compound	symmetry	system	method	remark	result	experiment
LaYLu2O6	Pm	+1% uniaxial strain along [100]	PBEsol	-	computed direct gap Eg,dir 3.529 eV	-
sinoite (disilicon dinitride oxide)	-	(010) plane strained biaxially by +3.6%, remaining dimensions unchanged	GW (G0W0 from PBE)	-	computed direct gap Eg,dir 6.348 eV	-
LiBiTi2O6	P4/mmm, no. 123	-	PBE	-	bulk elastic modulus 178 GPa	-
layered lithium nickel dioxide	R-3m, no. 166	(0001)-plane biaxial strain: +0.75%	PET-OMat-S (machine-learned potential)	-	V/N 8.8 A^3/atom	-
zinc germanium diarsenide (ZnGeAs2)	R3m, no. 160	shear strain of +1.8% between the [1-100] and [0001] directions	r2SCAN	doubtful: the k-mesh, or the interpolation on it, may be too coarse	DOS within ~0.2 eV of EF 0.126 states/eV per atom	-
KSrHfBiO6	F-43m, no. 216	(001) plane strained biaxially by +2.25%, remaining dimensions unchanged	PBEsol	-	E_strain 15.36 meV/atom; mean in-plane normal stress in the tension-positive convention 7.539 GPa	-
Ga2AlNP2	Imm2	-	PBEsol	-	lattice parameter a 3.614 Å; lattice parameter b 3.667 Å; lattice parameter c 15.03 Å; mass per unit volume 4.041 g/cm3; avg. NN distance rNN 2.160 Å	-
CoAl4	I4/m, no. 87	uniaxial [001] strain of +1.6%, laterally clamped	PBEsol	-	avg. NN distance rNN 2.653 Å; minimum first-shell coordination distance d_min of Al 2.644 Å; largest Al–ligand distance in the first coordination shell 2.799 Å	-
VNbCP	P-6m2, no. 187	(10-10)-plane biaxial strain: -0.8%	PBE	-	V/N 12.3 A^3/atom	-
NiO	P42/mmc	-	rigid-ion Morse (force field)	-	V/N 11.8 A^3/atom	NiO (Fm-3m): volume = 9.08 Å³/atom (diffraction)
carborundum (SiC)	P3m1, no. 156	(10-10)-plane biaxial strain: -1.5%	PET-OMAD-S (machine-learned potential)	-	E_strain 7.980 meV/atom; mean in-plane normal stress in the tension-positive convention -8.342 GPa	-
Li2Au3Cl6	C2/m, no. 12	-	PBEsol+D3(BJ)	doubtful	DOS within ~0.4 eV of EF 0.383 states/eV per atom	-
indium monoiodide (InI)	Cmcm, no. 63	-	SCAN	-	formation energy -0.64 eV atom⁻¹	formation enthalpy = -116.3 kJ/mol (298 K)
AlB2-type scandium diboride	-	-	LDA	-	DOS within ~0.2 eV of EF 0.320 states/eV per atom; mean Fermi velocity ⟨vF⟩ 5.896 10⁵ m/s	-
TiWO5	Pmn21	-	PBE	-	V/N 13.5 A^3/atom	-
Ag3Cu3Al2	R-3m, no. 166	-	r2SCAN	-	DOS within ~0.2 eV of EF 0.254 states/eV per atom	-
TiSiO4	Cmmm	-	PBEsol	-	V/N 9.1 A^3/atom	-
tungsten(IV) sulfide (WS2)	-	2D sheet, +1% uniaxial strain along the shortest lattice vector	r2SCAN	-	E_vac − E_VBM 5.88 eV	-
K3CrF6	Fm-3m, no. 225	-	LDA	doubtful: it includes the strain energy of another functional's geometry	formation energy -2.97 eV atom⁻¹	K3CrF6 (phase not stated): formation enthalpy = -2977 kJ/mol
yttrium(III) nitride (YN)	P4/nmm, no. 129	-	LDA	-	computed direct gap Eg,dir 1.356 eV	YN (Fm-3m): smallest direct gap = 1.45 eV (powder, optical absorption edge)
Pt3Cd	Pm-3m	-	PET-OMAD-S (machine-learned potential)	-	V/N 15.7 A^3/atom	-
Ga2NAs	R3m, no. 160	-	PBEsol	-	mass per unit volume 5.569 g/cm3; avg. NN distance rNN 2.094 Å; lattice parameter a 3.586 Å; lattice parameter c 18.34 Å; mean distance d_avg of the 4 nearest atoms from the N site 2.102 Å	-
SnPtS4	P-3m1, no. 164	(0001)-plane biaxial strain: +2.25%	GW (G0W0 from PBE)	-	computed direct gap Eg,dir 1.646 eV	-
SnMoS4	P-6m2, no. 187	(0001)-plane biaxial strain: -2%	LDA	-	E_strain 12.71 meV/atom; mean in-plane normal stress in the tension-positive convention -5.487 GPa	-